DFT results

## Co3Pt5 (space group Cmmm)
r²SCAN results
mass density: 17.07 g cm⁻³
decomposition energy (negative if stable): 18 meV atom⁻¹
cohesive energy: 5.46 eV/atom
Fermi-level density of states: 0.62 per eV per atom

## AlAsO4 (space group P-1)
r²SCAN results
V/N: 11.2 A^3/atom
expt.: AlAsO4 (P3121): volume = 13.63 Å³/atom (293 K, diffraction)

## Cs1 Nb3 O10 Pb2 (space group Pmc2₁)
HSEsol results
enthalpy of formation: -2.38 eV/atom

## NaScSn (space group P4/nmm)
r²SCAN results
V/N: 30.6 A^3/atom

## (100)-oriented C4 Ta1 Zr3 surface (space group Pm3̄m)
r²SCAN results
remark: on the ZrTaC2 side of (100), N next to Ta, H to C
dissociative chemisorption energy of NH₃ with fragments on neighbouring sites at the r²SCAN level: -0.36 eV

## Be3 Cd4 S8 Zn1 (space group C2), Na_Cd
the study of a defect (r2SCAN+rVV10, against HSE06's band edges, with one trapped carrier's self-interaction removed) results
defect formation enthalpy at mid-gap EF under the growth conditions most favourable to the defect: 0.19 eV

## (210)-oriented Ba1 Mo1 Na1 O6 Sc1 surface (space group F4̄3m)
r²SCAN results
surface energy per unit area: 1.13 J m⁻²

## FeCo6Ni (space group P-6m2)
r²SCAN results
mass density: 9.00 g cm⁻³
decomposition energy (negative if stable): 91 meV atom⁻¹
cohesive energy: 4.68 eV/atom
Fermi-level density of states: 0.69 per eV per atom

## cubic germanium monotelluride (space group Fm3̄m)
HSE06 results
calculated direct gap Eg^dir: 0.54 eV

## GdRhO3 (space group Pnma)
a learned potential, on slabs that it relaxed and DFT didn't results
weighted surface energy ⟨γ⟩ from the Wulff construction (slabs optimised with an ML potential, not with DFT): 2.07 J m⁻²
area fraction of the dominant facet family in the Wulff shape (MLIP-relaxed slabs, no DFT relaxation): 57 %
Wulff shape flatness (MLIP-relaxed slabs, no DFT relaxation): 1.01
equilibrium morphology elongation (slabs optimised with an ML potential, not with DFT): 1.05
sphericity Ψ of the Wulff construction from slabs optimized with a machine-learned interatomic potential and not with DFT: 0.93

## BeAlVO4 (space group Pnma)
r²SCAN results
enthalpy of formation: -2.94 eV/atom

## O32 Pt1 Ti15 (space group C2)
r²SCAN results
V/N: 10.3 A^3/atom